Computed values

monoclinic Ga<sub>5</sub>Al<sub>3</sub>Sb<sub>8</sub> in Cm
functional: r2SCAN+D3(BJ)-ATM
calculated width of the largest electronic gap close to E<sub>F</sub>: 0.752 eV
calculated energy gap between occupied and unoccupied states: 0.752 eV

trigonal barium nitride hydride in P-3m1
functional: HSE06
calculated width of the largest electronic gap close to E<sub>F</sub>: 2.471 eV
calculated energy gap between occupied and unoccupied states: 2.471 eV

β-tellurium trioxide, Ir substituting for Te, 1 out of 8
functional: GW (G0W0 from r2SCAN)
calculated width of the largest electronic gap close to E<sub>F</sub>: 1.628 eV
calculated energy gap between occupied and unoccupied states: 1.628 eV
experiment: undoped TeO3 (VF3-type rhombohedral (phase I, beta-TeO3), R-3c): band gap = 3.25 eV (powder)

LaVO4 in P21/c, P substituting for O (site 2 of 4), 1 in 16
functional: HSE06
calculated width of the largest electronic gap close to E<sub>F</sub>: 2.145 eV
calculated energy gap between occupied and unoccupied states: 2.145 eV
total magnetic moment per cell: 1 μ_B
highest spin moment of any atom: 0.649 μ_B
experiment: undoped LaVO4 (monoclinic monazite, P21/c): band gap = 3.5 eV (powder)

tetragonal Pb<sub>2</sub>SSe in P4mm
functional: HSE06
calculated width of the largest electronic gap close to E<sub>F</sub>: 0.697 eV
calculated energy gap between occupied and unoccupied states: 0.697 eV
experiment: PbS0.5Se0.5 (alloy, Fm-3m): band gap = 0.33 eV (300 K)

LiZn2AlO4 in I-42m, Si substituting for Al, 1 in 5
functional: r2SCAN
calculated width of the largest electronic gap close to E<sub>F</sub>: 3.031 eV
calculated energy gap between occupied and unoccupied states: 0.000 eV

cubic Cs<sub>2</sub>MnBr<sub>6</sub> in Fm-3m
functional: HSE06
calculated width of the largest electronic gap close to E<sub>F</sub>: 1.698 eV
calculated energy gap between occupied and unoccupied states: 1.223 eV
highest spin moment of any atom: 3.600 μ_B

tetragonal manganese selenide in P4/nmm
functional: HSE06
calculated width of the largest electronic gap close to E<sub>F</sub>: 2.680 eV
calculated energy gap between occupied and unoccupied states: 2.680 eV
highest spin moment of any atom: 4.379 μ_B
experiment: MnSe (NaCl type, Fm-3m): band gap = 2.5 eV

monoclinic Cu<sub>3</sub>GaAl<sub>2</sub>Se<sub>6</sub> in C2, Co substituting for Al (site 1 of 3), 1 out of 8
functional: HISS
calculated width of the largest electronic gap close to E<sub>F</sub>: 2.247 eV
calculated energy gap between occupied and unoccupied states: 0.000 eV
total magnetic moment per cell: 2 μ_B
highest spin moment of any atom: 2.584 μ_B

rhombohedral TlInBr<sub>3</sub> in R3
functional: PBEsol
calculated width of the largest electronic gap close to E<sub>F</sub>: 1.061 eV
calculated energy gap between occupied and unoccupied states: 1.061 eV

orthorhombic NaTl<sub>3</sub>Br<sub>4</sub> in Cmmm, neutral missing Tl atom (site 2 of 2), periodic cell with 32 atoms
functional: PBEsol
calculated width of the largest electronic gap close to E<sub>F</sub>: 2.063 eV
calculated energy gap between occupied and unoccupied states: 0.000 eV

Bi12SnO20 in I23, S substituting for O (3-fold site), 1 in 20
functional: mBJ
calculated width of the largest electronic gap close to E<sub>F</sub>: 3.111 eV
calculated energy gap between occupied and unoccupied states: 3.111 eV
experiment: undoped Bi12SnO20 (I23): band gap = 2.86 eV (powder, 295 K, diffuse reflectance)

orthorhombic IrBiS in Pca2<sub>1</sub>, Sn substituting for Bi, 1 out of 8
functional: v2-sregTM
calculated width of the largest electronic gap close to E<sub>F</sub>: 0.567 eV
calculated energy gap between occupied and unoccupied states: 0.000 eV

monoclinic Rb<sub>2</sub>NaInI<sub>4</sub> in P2/m
functional: r2SCAN0
calculated width of the largest electronic gap close to E<sub>F</sub>: 4.342 eV
calculated energy gap between occupied and unoccupied states: 4.342 eV

Hf2TiS6, sheet
functional: HSE06
calculated width of the largest electronic gap close to E<sub>F</sub>: 1.634 eV
calculated energy gap between occupied and unoccupied states: 1.634 eV

monoclinic SrBiO<sub>2</sub>Cl in P2<sub>1</sub>/m, neutral missing Cl atom, periodic cell with 30 atoms
functional: DD-RSH-CAM
calculated width of the largest electronic gap close to E<sub>F</sub>: 3.556 eV
calculated energy gap between occupied and unoccupied states: 1.449 eV
total magnetic moment per cell: 1 μ_B
highest spin moment of any atom: 0.037 μ_B
experiment: undoped SrBiO2Cl (Cmcm): band gap = 3.5 eV (powder)

palmierite-type strontium orthovanadate, Ce substituting for vanadium, 1 out of 4
functional: HSE06
remark: doubtful: differences from other cells or methods may come from unequal k-meshes, smearings or other settings
calculated width of the largest electronic gap close to E<sub>F</sub>: 2.401 eV
total magnetic moment per cell: 0.500 μ_B
highest spin moment of any atom: 0.142 μ_B
experiment: undoped Sr3V2O8 (R-3m): band gap = 3.75 eV (powder, UV-vis diffuse reflectance)

SrHI in P4/nmm, Br substituting for I, 12.5% Br
functional: HSE03+SOC
calculated width of the largest electronic gap close to E<sub>F</sub>: 4.010 eV
calculated energy gap between occupied and unoccupied states: 4.010 eV

monoclinic Cu<sub>2</sub>Al<sub>2</sub>Se<sub>3</sub>Te in C2
functional: GAM
calculated width of the largest electronic gap close to E<sub>F</sub>: 1.248 eV
calculated energy gap between occupied and unoccupied states: 1.248 eV

monoclinic ZrTi<sub>2</sub>O<sub>6</sub> in C2, neutral missing O atom (site 3 of 3), periodic cell with 36 atoms
functional: HSE06
calculated width of the largest electronic gap close to E<sub>F</sub>: 3.269 eV
calculated energy gap between occupied and unoccupied states: 2.142 eV

rhombohedral Sr<sub>2</sub>RuRhO<sub>6</sub> in R-3, neutral H interstitial, periodic cell with 30 atoms
functional: HSE06
calculated width of the largest electronic gap close to E<sub>F</sub>: 0.978 eV
calculated energy gap between occupied and unoccupied states: 0.978 eV
total magnetic moment per cell: 8 μ_B
highest spin moment of any atom: 2.020 μ_B

monoclinic SrClBr in Pm, neutral missing Sr atom (next to 4 Br and 3 Cl), periodic cell with 24 atoms
functional: PBEsol
calculated width of the largest electronic gap close to E<sub>F</sub>: 2.388 eV
calculated energy gap between occupied and unoccupied states: 1.842 eV

monoclinic ScIn<sub>2</sub>AlN<sub>4</sub> in P2/m, S substituting for N (next to 2 Al, 3 In and 1 Sc), 1 out of 16
functional: LDA
calculated width of the largest electronic gap close to E<sub>F</sub>: 0.380 eV
calculated energy gap between occupied and unoccupied states: 0.000 eV

tetragonal Ga<sub>2</sub>Se<sub>2</sub>Te in I4<sub>1</sub>md, Zr substituting for Ga, 1 out of 12
functional: HSE06
calculated width of the largest electronic gap close to E<sub>F</sub>: 1.636 eV
calculated energy gap between occupied and unoccupied states: 0.000 eV
total magnetic moment per cell: 1 μ_B
highest spin moment of any atom: 0.558 μ_B